Crystal; Space group; Case; measured; Functional; Calculated smallest direct gap [eV]
ordered AlP₀.₅As₀.₅; Cm; -; -; HSE06@PBE; 2.557
RbO₃Cl; R3m; +1.6% uniaxial strain along [1-100]; -; PBE0; 7.749
ordered Cd₀.₈Hg₀.₂Te; Imm2; +1.5% uniaxial strain along [100]; unstrained Cd0.8Hg0.2Te (alloy, F-43m): band gap = 1.05 eV (300 K, optical transmission); DFT-PBEsol; 0.278
kotoite (Mg₃B₂O₆); -; -1.5% biaxial strain in the (010) plane; -; WC; 5.742